{"compound": "AuCuCoSn", "space_group": "Pmmm, No. 47", "method": "SevenNet-0 (machine-learned potential)", "GH [GPa]": 17.15, "isotropic Young's modulus in the Voigt–Reuss–Hill (VRH) scheme [GPa]": 49.12, "maximum phonon frequency at Γ (simulation cell) [cm-1]": 168.1, "Voigt-Reuss-Hill Poisson ratio ν_VRH": 0.432, "polycrystalline longitudinal elastic wave velocity vl [km/s]": 3.502, "transverse sound velocity vt of the polycrystalline aggregate [km/s]": 1.214}
{"compound": "Mg2La3Sn", "space_group": "Cmmm", "method": "DFT-PBEsol", "formation energy [eV per atom]": -0.4}
{"compound": "NbSeTe", "system": "two-dimensional (2D) nanosheet, two layers, parallel, Se over Nb", "method": "r2SCAN+D3(BJ)", "lattice parameter a [Å]": 3.575, "mean NN distance [Å]": 2.665, "geometric thickness (center to center of the outermost atoms) [Å]": 10.13, "center-to-center interlayer distance [Å]": 6.658}
{"compound": "Hf₃SnN", "space_group": "Cmcm, No. 63", "method": "DFT-PBEsol", "average DOS within approximately ±0.4 eV of the Fermi level [states/eV per atom]": 0.482}
{"compound": "tetragonal Mo2B", "space_group": "I4/mcm", "method": "PBEsol+DMFT", "largest paramagnetic-state d-shell local moment at long times [Bohr magnetons]": 0.076, "maximum equal-time d-shell moment [Bohr magnetons]": 1.735, "mass enhancement m*/m": 1.094}
{"compound": "ordered Ba₀.₅Sr₀.₅MgO₄", "space_group": "C2, No. 5", "system": "2 + 2 superlattice", "method": "DFT-HSE06", "average distance between Sr and its 8 nearest neighbours [Å]": 2.534, "average distance between Ba and its 8 nearest neighbours [Å]": 2.653}
{"compound": "ScGaInAlN4", "space_group": "Pm", "system": "1 + 1 superlattice", "method": "GAM", "remark": "doubtful: the cells may differ in a second way, such as a distortion that only some of them made, so their differences needn't come from the stated change", "photon energy at which the absorption coefficient reaches 10 μm⁻¹ [eV]": 3.223}
{"compound": "MnSe", "space_group": "P6₃/mmc, No. 194", "method": "HSEsol", "remark": "not the ground state", "calculated VBM–CBM gap [eV]": 0.0, "lab value": "MnSe (NaCl type, Fm-3m): band gap = 2.5 eV"}
{"compound": "PdGa", "space_group": "Pm3̄m, No. 221", "method": "DFT-HSE06", "formation energy [eV per atom]": -0.7, "lab value": "PdGa (P213): formation enthalpy = -143.2 kJ/mol, or -0.7421 eV/atom (powder, direct synthesis calorimetry)"}
{"compound": "Hf₂Zr₂FeCoNi₂", "space_group": "Amm2, No. 38", "system": "1 + 1 superlattice", "method": "DFT-HSE06", "average DOS within approximately ±0.4 eV of the Fermi level [states/eV per atom]": 0.599}
{"compound": "IrAl₂", "space_group": "Fm3̄m, No. 225", "method": "DFT (LDA)", "formation energy [eV per atom]": -0.7}
{"compound": "BaAgS₂", "space_group": "Cmcm, No. 63", "method": "DFT (LDA)", "formation energy [eV per atom]": -1.2}
{"compound": "MgHfZrIn", "space_group": "Pmma, No. 51", "system": "1 + 1 superlattice", "method": "MVS", "average DOS within approximately ±0.4 eV of the Fermi level [states/eV per atom]": 0.777}
{"compound": "WRu2In", "space_group": "Fm-3m", "method": "v2-sregTM", "calculated VBM–CBM gap [eV]": 0.0}
{"compound": "IrGe", "space_group": "Pnma, No. 62", "method": "AM05", "average DOS within approximately ±0.4 eV of the Fermi level [states/eV per atom]": 0.513}
{"compound": "InBiTeSe", "space_group": "R3m, No. 160", "system": "1 + 1 superlattice", "method": "DFT-PBEsol", "mean atomic volume [Å^3/atom]": 30}
{"compound": "TaRhAu", "space_group": "I4mm, No. 107", "method": "mBEEF", "average DOS within approximately ±0.4 eV of the Fermi level [states/eV per atom]": 0.507}
{"compound": "MgAuB₄", "space_group": "P6/mmm, No. 191", "system": "2 + 2 superlattice", "method": "AM05", "formation energy [eV per atom]": 0.3}
{"compound": "BeCu2SiSe2S2", "space_group": "Pm", "system": "2 + 2 superlattice", "method": "DFT-r2SCAN", "D_calc [g/cm3]": 4.416, "mean NN distance [Å]": 2.199, "lattice parameter a [Å]": 7.332, "lattice parameter b [Å]": 3.653, "unit-cell parameter c [Å]": 10.85, "β angle of the conventional unit cell [deg]": 90.18}
{"compound": "ZrGe₂", "space_group": "Cmcm, No. 63", "method": "DFT-r2SCAN", "D_calc [g/cm3]": 7.177, "mean NN distance [Å]": 2.678, "lattice parameter a [Å]": 3.810, "lattice parameter b [Å]": 15.24, "unit-cell parameter c [Å]": 3.770, "average distance between Zr and its 10 nearest neighbours [Å]": 2.899, "lab value": "a = 3.789, b = 14.975, c = 3.761 Å (diffraction, on the paper's own axes)"}
{"compound": "RuPtCoNi₂Al₃", "space_group": "R3m, No. 160", "system": "2 + 2 superlattice", "method": "HISS", "average DOS within approximately ±0.4 eV of the Fermi level [states/eV per atom]": 0.227, "degree of spin polarisation around EF [%]": 9.26, "largest local magnetic moment (spin contribution) [Bohr magnetons]": 2.384}
{"compound": "Pb₃SnSe₂S₂", "space_group": "Pmm2, No. 25", "system": "1 + 1 superlattice", "method": "DFT-r2SCAN", "mean atomic volume [Å^3/atom]": 28}
{"compound": "Ti₄CrWGa₄", "space_group": "P4/m, No. 83", "method": "DFT-r2SCAN", "mean atomic volume [Å^3/atom]": 16}
{"compound": "TiGeO₄", "space_group": "Cmmm, No. 65", "system": "1 + 1 superlattice", "method": "SCAN", "photon energy at which the absorption coefficient reaches 10 μm⁻¹ [eV]": 3.651, "reflectivity R(λ = 589 nm) [%]": 18.02, "real part of the complex refractive index at 589 nm": 2.475, "k at 589 nm": 0.006, "real part of the complex refractive index at 193 nm": 2.321, "k at 193 nm": 0.904}
{"compound": "ordered YSn₀.₅Ge₀.₅", "space_group": "C2/m, No. 12", "system": "2 + 2 superlattice", "method": "DFT-r2SCAN", "formation energy [eV per atom]": -0.9}
{"compound": "MnNiS₂", "space_group": "P4̄m2, No. 115", "method": "DFT-r2SCAN", "average DOS within approximately ±0.4 eV of the Fermi level [states/eV per atom]": 0.601}
{"compound": "Sr₃Pb₃Sn₂O₂", "space_group": "R3̄m, No. 166", "system": "1 + 1 superlattice", "method": "DFT-PBEsol", "average DOS within approximately ±0.4 eV of the Fermi level [states/eV per atom]": 0.311, "GH [GPa]": 27.26, "isotropic Young's modulus in the Voigt–Reuss–Hill (VRH) scheme [GPa]": 69.71, "Voigt-Reuss-Hill Poisson ratio ν_VRH": 0.279, "polycrystalline longitudinal elastic wave velocity vl [km/s]": 3.450, "transverse sound velocity vt of the polycrystalline aggregate [km/s]": 1.912}
{"compound": "D022 NbAl3", "space_group": "I4/mmm", "method": "DFT-HSE06", "remark": "doubtful: it includes the strain energy of another functional's geometry", "formation energy [eV per atom]": -0.5}
{"compound": "TiVB₂", "space_group": "P2₁/c, No. 14", "system": "2 + 2 superlattice", "method": "DFT-r2SCAN", "average DOS within approximately ±0.4 eV of the Fermi level [states/eV per atom]": 0.405}
{"compound": "LuVCo₄", "space_group": "F4̄3m, No. 216", "method": "TASK", "net spin moment [μB/atom]": 1.4}
{"compound": "K₂TiCl₅", "space_group": "P4/mmm, No. 123", "method": "PBEsol+DMFT", "calculated VBM–CBM gap [eV]": 0.7}
{"compound": "Pd4Si", "space_group": "Cmmm", "method": "WC", "remark": "doubtful: it includes the strain energy of another functional's geometry", "formation energy [eV per atom]": -0.5}